First-principles data

compound & space group & system & functional & calculated band gap [eV] & lab value \\
\hline
Ru2Al3 & I4/mmm & - & PBE+SOC & 0.00 & - \\
rhombohedral ordered Ga$_{0.5}$In$_{0.5}$N & R3m & - & PBE0@PBE & 1.77 & Ga0.5In0.5N (alloy, wurtzite, P63mc): band gap 1.75 eV (film, 295 K, optical absorption) \\
BeTe & F-43m & +3.6% biaxial strain in the (110) plane & SCAN & 2.10 & unstrained BeTe (F-43m): band gap 2.8 eV \\
cubic intermetallic RuCu$_{2}$Al & F$\bar{4}$3m & on the lattice of NiCu2Al & r²SCAN & 0.00 & - \\
potassium chloride (KCl) & - & - & GGA-PBEsol & 5.09 & band gap 8.4 eV (rocksalt) \\
hexagonal strontium germanide (SrGe$_{2}$) & P6/mmm & - & GGA-PBEsol & 0.00 & - \\
trigonal intermetallic CaMg$_{2}$Bi$_{2}$ & P$\bar{3}$m1 & at 1 GPa & HSE06@PBE & 1.17 & - \\
Ga2AlPSb2 & I-4m2 & - & rSCAN & 0.78 & - \\